When In4SSeTe4 (C2/m) (at 4 GPa) is calculated with SCAN, the density of states within about 0.2 eV of the Fermi level is 0.297 states/eV per atom.
When antiperovskite Cr$_{3}$GaN is calculated with r2SCAN, the lowest optical phonon at the zone centre (negative if imaginary) is 94.67 cm⁻¹.
We ran PBEsol on AlGa$_{3}$InP$_{5}$ (R3m, No. 160) (+1.5% biaxial strain in the (0001) plane) (remark: doubtful) and found that its static dielectric constant is 12.8.
When ε-Ag$_{3}$Sn (+1.5% biaxial strain in the (001) plane) is calculated with PET-OMAD-S (machine-learned potential), the volume is 18.3 Å³ per atom. In the lab, unstrained Ag3Sn (Pmmn) shows a volume of 18.49 Å³/atom (diffraction).
When Hg$_{8}$S$_{7}$Se (P3m1, No. 156) is calculated with PBE (remark: doubtful: it includes the strain energy of another functional's geometry), the formation energy is -0.11 eV per atom.
We ran PET-MAD-S 1.6 (machine-learned potential) on PtCuAl4 (Cmmm) (at 3 GPa) and found that its volume is 16.2 Å³ per atom.
We ran PBE on HfLa$_{4}$O$_{14}$Ti$_{3}$ (R$\bar{3}$m, No. 166) (-1.2% biaxial strain in the (0001) plane) and found that its hole mass (harmonic mean over directions) is 0.674 m_e, its energy relative to the unstrained cell is 4.098 meV/atom and its mean in-plane stress, positive in tension is -3.940 GPa.
We ran PBE on Ge$_{2}$O$_{5}$Sc$_{2}$ (P$\bar{3}$m1, No. 164) (remark: doubtful: it includes the strain energy of another functional's geometry) and found that its formation energy is -2.15 eV per atom.
When ClNNi$_{2}$ (P$\bar{4}$m2, No. 115) is calculated with LDA, the volume is 11.9 Å³ per atom.
We ran MACE-MPA-0 (machine-learned potential) on HgMg$_{2}$Se$_{4}$Zn (P4mm, No. 99) (remark: doubtful: it relaxed to a cell whose proportions differ from the given one's by over 8%; without LO-TO splitting) and found that its highest zone-center phonon frequency is 241 cm⁻¹.
When fcc Ti is calculated with r2SCAN, the density of states within about 0.2 eV of the Fermi level is 1.575 states/eV per atom, the mean Fermi velocity is 3.473 10⁵ m/s, the shear modulus (Hill average) is 39.35 GPa, the Young's modulus (Hill average) is 105.8 GPa, the elastic constant C11 is 137.9 GPa and the elastic constant C12 is 100.7 GPa. Experiment gives Ti (P63/mmc) a shear modulus of 44.8 GPa (99.0% Ti) and a Young's modulus of 110 GPa (annealed).
When As$_{5}$Ga$_{6}$Sb (Cm, No. 8) is calculated with PET-OMat-S (machine-learned potential), the elastic Debye temperature is 296.9 K.